First-principles data

## CaMoO3 [I4/mcm], on the lattice of SrMoO3
DFT-PBEsol results
nearest-neighbor distance averaged over all atoms: 2.104 Å
average distance from the Ca site to its 12 nearest neighbors: 2.805 Å

## Ti2NbAl9 [C2/m], +2% biaxial strain in the (001) plane
PET-MAD-S 1.6 (machine-learned potential) results
strain energy: 8.401 meV per atom
average in-plane stress (tensile positive): 4.161 GPa

## MgZn<sub>2</sub>WN<sub>4</sub> [I-42m]
PET-MAD-S 1.6 (machine-learned potential) results
E<sub>f</sub>: -0.66 eV/atom

## Co<sub>2</sub>Ag<sub>3</sub>Ni<sub>3</sub> [Amm2]
HSE03 results
average DOS within approximately ±0.2 eV of the Fermi level: 0.270 states/eV per atom
spin polarization near the Fermi level: -19.89 %
largest on-site spin moment: 2.172 Bohr magnetons

## Zr<sub>4</sub>NiGa [P4/mcc]
DFT-r2SCAN results
average volume per atom: 19.4 A^3/atom

## ordered Ta<sub>0.5</sub>Nb<sub>0.5</sub>Cr<sub>2</sub>Mo [P-4m2]
PET-OMat-S (machine-learned potential) results
remark: without LO-TO splitting
ω<sub>max</sub>(Γ): 275 cm-1

## PtSnSe<sub>3</sub> [C2/m]
r2SCAN+rVV10 results
computed minimum direct band gap: 1.038 eV

## Li<sub>2</sub>CdSTe [P3m1], under biaxial strain of +4.5% in the (0001) plane
DFT-r2SCAN results
average volume per atom: 23.9 A^3/atom

## SnS2 [P-6m2]
r2SCAN+D3(BJ) results
median optical transition energy E<sub>med</sub>: 5.223 eV

## BiSbTe [Pnma], on the lattice of BiAsTe
TPSS results
average DOS within approximately ±0.4 eV of the Fermi level: 0.186 states/eV per atom

## Ru<sub>3</sub>PtAl<sub>4</sub> [Pmmm]
DFT-PBEsol results
average volume per atom: 13.3 A^3/atom

## V<sub>2</sub>AgO<sub>6</sub> [P-1]
DFT (LDA) results
computed bandgap: 0.00 eV

## Sr<sub>2</sub>HgSn [Pm-3m]
DFT-r2SCAN results
average volume per atom: 32.4 A^3/atom

## ZnTe (zinc telluride) [P6<sub>4</sub>22], under biaxial strain of -1.2% in the (11-20) plane
WC results
electron effective mass m*: 0.06 m0
expt.: unstrained ZnTe (F-43m): electron mass 0.13 m_e

## WCo2Pt [I4/mmm], at 5 GPa
vdW-DF2 results
net magnetic moment μ: 0.00 μB per atom

## In2Al4PSb5 [P3m1]
DFT-r2SCAN results
average volume per atom: 29.7 A^3/atom

## Nb<sub>3</sub>B<sub>2</sub> [P4/mbm], +1% axial strain in the [110] direction
DFT-r2SCAN results
computed bandgap: 0.00 eV
expt.: unstrained Nb3B2 (P4/mbm): band gap 0 eV (metallic, no gap)

## Na2SeS [P63mc]
DFT-HSE06 results
computed minimum direct band gap: 1.881 eV
directional harmonic mean hole mass ⟨1/m<sub>h</sub>*⟩⁻¹: 0.888 m0

## TaSeS [R3m], R3m order with 25% unlike pairs
DFT (LDA) results
average DOS within approximately ±0.4 eV of the Fermi level: 0.661 states/eV per atom

## C<sub>14</sub>H<sub>8</sub>Se<sub>2</sub> [P2<sub>1</sub>/c], at 6 gigapascals
r2SCAN+D3(BJ) results
average volume per atom: 9.1 A^3/atom
expt.: C14H8Se2 (P21/c) at ambient pressure: volume 12.07 Å³/atom (298 K, diffraction)

## SbRuO₃ [Pm3̄m]
r2SCAN+SOC results
maximum absolute local orbital moment: 0.003 Bohr magnetons

## BaZnAlGa<sub>2</sub> [Imm2]
HSE12s results
computed bandgap: 0.00 eV

## WO<sub>2</sub>F<sub>2</sub> (tungsten dioxydifluoride) [Cmcm]
r2SCAN+rVV10 results
remark: doubtful: two programs disagree under rev-vdW-DF2
nearest-neighbor distance averaged over all atoms: 1.810 Å

## ordered Mg<sub>0.25</sub>Cd<sub>0.25</sub>Hg<sub>0.5</sub>Se [P3m1], under biaxial strain of -1% in the (0001) plane
r2SCANh results
computed bandgap: 0.59 eV

## H8Fe3P2O12 [P21/c]
DFT-PBEsol results
net magnetic moment μ: 0.48 μB per atom

## K<sub>2</sub>TeCl<sub>4</sub>I<sub>2</sub> [I4/m]
DFT-r2SCAN results
stiffness matrix element C13: 9.79 GPa
stiffness matrix element C33: 21.41 GPa
stiffness matrix element C44: 7.25 GPa
Poisson's ratio (Voigt–Reuss–Hill average): 0.289
polycrystalline P-wave velocity: 2.302 km/s
transverse sound velocity v<sub>t</sub> of the polycrystalline aggregate: 1.253 km/s

## EuMg2Ge2 [I4/mmm]
DFT-HSE06 results
net magnetic moment μ: 1.43 μB per atom

## ordered LaAgAl<sub>0.5</sub>In<sub>0.5</sub>Ga<sub>2</sub> [Pmm2]
DFT-PBEsol results
E<sub>f</sub>: -0.50 eV/atom

## Ti<sub>3</sub>GaN<sub>2</sub> [P6<sub>3</sub>/mmc], at 5 gigapascals
DFT-PBEsol results
average DOS within approximately ±0.4 eV of the Fermi level: 0.461 states/eV per atom

## SrZrN<sub>2</sub> [I-42d], at 3 gigapascals
r2SCAN-L results
electron effective mass m*: 0.64 m0

## CrCu<sub>3</sub>Te<sub>4</sub> [P-43m]
DFT-HSE06 results
computed bandgap: 0.00 eV

## Y3Co2Si3 [C2/m]
DFT-PBEsol results
average volume per atom: 18.3 A^3/atom